Calculated properties

According to r2SCAN, wulfenite (lead molybdate) (remark: the highest of several in any direction) has a LO phonon at Γ of 896 cm⁻¹. At the HSE06 level, phenakite (beryllium silicate) shows a theoretical least direct gap of 7.97 eV. In experiments on it, the band gap is 8.5 eV (single crystal, 300 K, estimate from VUV reflection and luminescence excitation spectra). At the vdW-DF2 level, C15 ZrCr2 shows a formation energy of -0.04 eV/atom. At the HSE06+D3 level, strontium thiogallate (space group Fddd) shows a theoretical least direct gap of 3.98 eV. At the rVV10 level, AlOCl (space group Pmmn) shows a lattice constant a of 3.192 Å, a lattice constant b of 3.644 Å and a lattice constant c of 7.784 Å. Experimentally, AlOCl (Pmmn) has a = 3.61, b = 3.62, c = 7.67 Å (diffraction, on the paper's own axes). According to AM05, Ni3Si (space group Pm-3m) has a bulk modulus of 245 GPa. At the r²SCAN, at 300 K with vibrations level, rock-salt rubidium fluoride (space group Fm-3m) shows a volume of 23.1 Å³/atom. Experimentally, it has a volume of 22.43 Å³/atom (diffraction). According to PBE+D3, NaCl-type lutetium nitride has a formation energy of -1.91 eV/atom. In the lab, it shows a formation enthalpy of -339 kJ/mol (rock salt).